Simulation summary

Formula & Symmetry & Case & Theory & Remark & Highest phonon wavenumber at q = 0 (without LO–TO splitting) [cm-1] & experiment \\
\hline
SOCl2 & P21/m & at 4 GPa & HSE06+D3(BJ) & without LO-TO splitting & 1275 & - \\
AlCdCrF6 & P312, trigonal & on the lattice of CrCdInF6 & r2SCAN meta-GGA & without LO-TO splitting & 490 & - \\
Li7O2Cl3 & I4/mmm, tetragonal & - & DFT (PBEsol) & without LO-TO splitting & 599 & - \\
AlGa2PN2 & P3m1, trigonal & - & PET-OMat-S (machine-learned potential) & without LO-TO splitting & 684 & - \\
Y6Co4NiPd & I4/mmm & -1.2% uniaxial strain along [100] & PET-OMat-S (machine-learned potential) & without LO-TO splitting & 194 & - \\
chalcostibite CuSbS2 & Pnma & -0.8% uniaxial strain along [010] & MACE-MPA-0 (machine-learned potential) & without LO-TO splitting & 301 & CuSbS2 (orthorhombic chalcostibite, Pnma): highest zone-centre phonon = 332 cm⁻¹ (film, Raman spectroscopy) \\
RhNaSe2 & R-3m, rhombohedral & - & PET-MAD-S 1.6 (machine-learned potential) & without LO-TO splitting & 221 & - \\
AgLaTe & P4/nmm, tetragonal & +1.5% uniaxial strain along [100] & HSE06 hybrid DFT & without LO-TO splitting & 141 & - \\
MgZn5O6 & P-3m1 & at 3 GPa & r2SCAN meta-GGA & without LO-TO splitting & 629 & - \\
YKSSe & R3m, rhombohedral & - & PET-OMat-S (machine-learned potential) & without LO-TO splitting & 250 & - \\
SnHgSr & P63mc, hexagonal & - & DFT (PBEsol) & without LO-TO splitting & 139 & - \\
LaSrO4 & Cm, monoclinic & - & r2SCAN meta-GGA & without LO-TO splitting & 1025 & - \\
KZn2BO3Cl2 & R32 & +1.5% biaxial strain in the (0001) plane & DFT-LDA & without LO-TO splitting & 1254 & - \\
B2 CoAl & Pm-3m & +3% shear strain between [001] and [110] & DFT (PBEsol) & without LO-TO splitting & 365 & - \\
In4BiSb3 & P-43m & +1.6% uniaxial strain along [001] & optB88-vdW & without LO-TO splitting & 157 & - \\
AlBa3O4F & I4/mcm, tetragonal & - & SevenNet-0+D3(BJ) (machine-learned potential) & without LO-TO splitting & 664 & - \\
As2SO6 & C2/c, monoclinic & - & r2SCAN meta-GGA & without LO-TO splitting & 1270 & - \\
BaSrGe & F-43m & - & PET-OMAD-S (machine-learned potential) & without LO-TO splitting & 113 & - \\
CdPb6STe6 & R3m, rhombohedral & +0.75% biaxial strain in the (0001) plane & MACE-MPA-0 (machine-learned potential) & without LO-TO splitting & 203 & - \\
ordered Ti0.5Zr0.5SnSb & P4mm, tetragonal & - & HSE06 hybrid DFT & without LO-TO splitting & 233 & - \\
WSi3C4 & Amm2 & - & GFN1-xTB (tight binding) & without LO-TO splitting & 746 & - \\
Hg4Mg3S5Se2 & R3m, rhombohedral & - & PET-OMAD-S (machine-learned potential) & without LO-TO splitting & 355 & - \\
8H-silicon carbide & - & at 7.5 GPa & r2SCAN meta-GGA & without LO-TO splitting & 996 & SiC (3C (zinc blende), F-43m) at ambient pressure: highest zone-centre phonon = 797.5 cm⁻¹ (292 K, FTIR reflectance) \\
copper(I) tetrabromoaluminate (CuAlBr4) & I-4, tetragonal & - & PBEsol0 & without LO-TO splitting & 396 & - \\
SnOs2Ti & Fm-3m, cubic & - & HSE06 hybrid DFT & without LO-TO splitting & 240 & - \\
Ga2AlBAs4 & R3m & - & DFT (PBEsol) & without LO-TO splitting & 624 & - \\
ZrPd2Zn3 & P4mm & on the lattice of TiPd2Zn3 & MACE-MPA-0 (machine-learned potential) & without LO-TO splitting & 203 & - \\
In2SbTe & P4/mmm & - & DFT (PBEsol) & without LO-TO splitting & 136 & - \\
La4PAsBiSb & P2/m & - & r2SCAN meta-GGA & without LO-TO splitting & 204 & - \\
MgSb2O6 & P-31m & - & r2SCAN+D3(BJ)-ATM & without LO-TO splitting & 666 & - \\
CaPtGeSi2 & I4mm & - & HSE06 hybrid DFT & without LO-TO splitting & 349 & - \\
Sc2Si & P-3m1, trigonal & - & r2SCAN+D3(BJ) & without LO-TO splitting & 343 & - \\